compound, space group, case, functional, cell volume per atom [Å^3/atom], lab value
orthorhombic GeSi₄C, Imm2, "ε_[001] = +2%, uniaxial", GFN1-xTB (tight binding), 18.7, -
Co2Cu, I4/mcm, -, GGA-PBE, 11.9, -
trigonal ScGe₂SbTe₅, P3m1, "ε_[11-20] = +1%, uniaxial", rev-vdW-DF2, 29.3, -
hexagonal MoC₂, P6₂22, -, LDA, 8.5, -
hexagonal InScAsI, P-6m2, -, rev-vdW-DF2, 32.3, -
orthorhombic Pd₂InAs, Pmn2₁, -, GGA-PBEsol, 17.4, -
Co, Fm-3m, -, r²SCAN, 10.8, "volume = 11.13 Å³/atom (291 K, diffraction)"
tetragonal Cr₂Tl, I4/mmm, -, SevenNet-l3i5 (machine-learned potential), 13.5, -
orthorhombic ordered In₀.₆Al₀.₄P, Imm2, -, GFN1-xTB (tight binding), 24.2, -
orthorhombic PdNiSi₂, Pmn2₁, -, GGA-PBEsol, 13.3, -
monoclinic IrPd₂Au₃, C2/m, -, PET-OMAD-S (machine-learned potential), 15.6, -
orthorhombic Na₂ZnBr₄, Pnma, (001) plane strained biaxially by -0.8%, GGA-PBEsol, 29.1, unstrained Na2ZnBr4 (Pnma): volume = 29.81 Å³/atom (diffraction)
hexagonal B₂NP, P-6m2, at 1 GPa, LDA, 12.4, -
gamma′-TaCo₃, -, -, LDA, 11.2, volume = 12.36 Å³/atom (diffraction)
defect chalcopyrite mercury gallium selenide, -, "ε_[001] = -1.5%, uniaxial", GGA-PBEsol, 25.3, -
kyanite (Al₂SiO₅), -, -, SevenNet-l3i5 (machine-learned potential), 9.5, volume = 9.19 Å³/atom (diffraction)
trigonal ordered Ga₀.₅Al₀.₅Se₀.₇₅S₀.₂₅, P3m1, at 6 GPa, PBE+D3(BJ), 20.9, -
tetragonal Na₂HgI₄, I-4, (001) plane strained biaxially by +1%, PET-OMat-S (machine-learned potential), 46.9, -
rock-salt vanadium monocarbide, Fm-3m, -, r²SCAN, 8.9, volume = 9.14 Å³/atom (diffraction)
monoclinic ordered PdGe₀.₅Si₀.₅, P2₁, (100) plane strained biaxially by +1.5%, PET-OMAD-S (machine-learned potential), 14.9, -
w-boron nitride, -, -, LDA, 5.8, BN (F-43m): volume = 5.91 Å³/atom (diffraction)
orthorhombic CaHf₂O₅, Cmcm, (001) plane strained biaxially by -0.75%, r²SCAN, 14.3, -
cubic cuprous selenide, Pn-3m, -, PET-OMAD-S+D3(BJ) (machine-learned potential), 21.9, Cu2Se (F-43m): volume = 16.60 Å³/atom (diffraction)
Sr2AlSbO6, Fm-3m, +2.25% uniaxial strain along [110], GGA-PBE, 12.3, -